Calculated properties

[DFT-PBEsol] Zn2CdSe3 [Cmc2_1]: mean lattice thermal conductivity at 300 K = 6.595 W/(m K), mean lattice thermal conductivity at 300 K with a single isotope of each element = 6.727 W/(m K)
[DFT-HSE06] ZnSe [R3m]: calculated smallest direct gap = 2.464 eV; vs experiment: ZnSe (zincblende, F-43m): band gap 2.7 eV (298 K)
[DFT (LDA)] TlGeP [P3m1]: density of states within about 0.2 eV of the Fermi level = 0.040 states/eV per atom, shear modulus (Hill average) = 33.00 GPa, Young's modulus (Hill average) = 83.64 GPa, elastic constant C11 = 105.9 GPa, elastic constant C12 = 36.23 GPa, elastic constant C13 = 31.57 GPa
[DFT-PBEsol] full-Heusler Co2FeAl, +0.75% uniaxial deformation along [111]: density of states within about 0.2 eV of the Fermi level = 0.279 states/eV per atom, mean Fermi velocity = 6.014 10⁵ m/s, spin polarisation near the Fermi level = 55.78 %, largest spin moment on one atom = 2.735 μB, energy relative to the unstrained cell = 0.709 meV/atom, uniaxial stress, positive in tension = 2.679 GPa; vs experiment: CoFe0.5Al0.5 (Pm-3m): ordered moment 2.68 μB (film, 10 nm, for Fe, 300 K, XMCD sum rules)
[DFT-HSE06] MgRhCuZn [Pmmm]: density of states within about 0.2 eV of the Fermi level = 0.223 states/eV per atom, mean Fermi velocity = 7.688 10⁵ m/s
[DFT-PBEsol] Sc2AuO2 [I4/mmm]: lowest optical phonon at the zone centre (negative if imaginary) = 65.96 cm⁻¹, resistivity from phonons at 300 K (in the basal plane) = 16.97 μΩ cm, resistivity from phonons at 300 K (along c) = 1457 μΩ cm, electron-phonon coupling constant λ = 0.448, electrons' mean free path at 300 K = 8.946 nm
[DFT-PBEsol] PrNiSi2 [Amm2]: volume = 19 Å³ per atom
[DFT-HSE06] Mg3Ge2ZnO6 [Pm]: electron effective mass = 0.57 electron masses
[DFT-r2SCAN] IrPdAl4 [C2/m]: density = 7.828 g/cm³, mean distance to the nearest neighbour = 2.629 Å, lattice constant a = 8.587 Å, lattice constant b = 3.581 Å, lattice constant c = 5.983 Å, β of the conventional cell = 110.3 °
[DFT (LDA)] γ-TiAl [P4/mmm]: volume = 15 Å³ per atom
[AM05] Ni2AuAg [Fm-3m], constrained to the Ni2AuSn lattice (remark: without LO-TO splitting): highest zone-center phonon = 198 cm⁻¹
[vdW-DF-cx] SrPb2SnO [P4/mmm] (remark: doubtful): density of states within about 0.2 eV of the Fermi level = 0.204 states/eV per atom